Simulation summary

With PET-OMat-S (machine-learned potential), we obtain for WC-type CMo ([11$\bar{2}$0] axis strained uniaxially by +1.5%) a cell volume per atom of 10.5 Å³ per atom.

Calculations on Hf$_{3}$Ni$_{4}$Sn$_{4}$Zr [P$\bar{4}$3m, cubic] with DFT (LDA) yield a cell volume per atom of 18.0 Å³ per atom.

Calculations on AlGaN$_{2}$ [R3m, rhombohedral] with DFT (r2SCAN) yield a cell volume per atom of 10.9 Å³ per atom.

With PET-OMat-S (machine-learned potential), we obtain for AgNi$_{2}$Sn [Fm$\bar{3}$m, cubic] a cell volume per atom of 14.7 Å³ per atom.

Calculations on AgIn$_{2}$Ni [Fm$\bar{3}$m, cubic] with PET-OMat-S (machine-learned potential) yield a cell volume per atom of 18.1 Å³ per atom.

Calculations on Hf$_{2}$Pd [I4/mmm, tetragonal] (-0.5% biaxial strain parallel to (001)) with DFT (PBE) yield a cell volume per atom of 19.5 Å³ per atom. Experimentally, unstrained Hf2Pd (I4/mmm) has a volume of 19.48 Å³/atom (diffraction).

Calculations on IrScSi$_{3}$ [I4mm, tetragonal] with DFT (PBEsol) yield a cell volume per atom of 16.0 Å³ per atom.

With CHGNet 0.3.0 (machine-learned potential), we obtain for AuGa2 [Fm-3m] (-1.5% uniaxial strain along [001]) a cell volume per atom of 19.9 Å³ per atom. When unstrained AuGa2 (Fm-3m) is measured, the volume is 18.57 Å³/atom (diffraction).

With DFT (PBE), we obtain for CdTe (at p = 1 GPa) a cell volume per atom of 35.8 Å³ per atom. Experimentally, CdTe (F-43m) at ambient pressure has a volume of 34.01 Å³/atom (diffraction).

With DFT (LDA), we obtain for C [R$\bar{3}$m, rhombohedral] (+1.2% biaxial strain parallel to (0001)) a cell volume per atom of 9.1 Å³ per atom. Experiment gives unstrained C (Fd-3m) a volume of 5.67 Å³/atom (313 K, diffraction).

Calculations on Al$_{2}$CuIr [P4/mmm, tetragonal] with DFT (PBEsol) yield a cell volume per atom of 13.2 Å³ per atom.

With DFT (PBE), we obtain for fluorite-type PtGa2 [Fm-3m] a cell volume per atom of 18.2 Å³ per atom. Experiment gives it a volume of 17.21 Å³/atom (diffraction).